First-principles data

formula; space group; case; measured; method; remark; V/N [A^3/atom]
Ti₂PbSrO₆; P4/mmm, No. 123; biaxially strained by +2.4% in the (001) plane; -; r2SCAN meta-GGA; -; 12.4
BaPbZr2O6; P4/mmm; -; -; DFT-LDA; -; 14.1
MoSSe; P3m1; -; -; GFN1-xTB (tight binding); doubtful: it relaxed to a cell whose proportions differ from the given one's by over 8%; 19.0
Cr₂ThB₆; Immm, No. 71; -3% axial strain in the [001] direction; unstrained Cr2ThB6 (Immm): volume 9.67 Å³/atom (diffraction); DFT (PBEsol); -; 9.1
ordered P₂Se₀.₅S₂.₅; Cm, No. 8; under 0.5 GPa; -; PET-MAD-S 1.6+D3(BJ) (machine-learned potential); -; 20.1
LaTaO4; Cmmm; -; LaTaO4 (Cmc21): volume 13.63 Å³/atom (diffraction); r2SCAN meta-GGA; -; 14.8
trigonal Te; P3221; -; volume 33.77 Å³/atom (diffraction); DFT (PBEsol); -; 32.1
BiSbSe₃; R3m, No. 160; -; -; rev-vdW-DF2; -; 28.0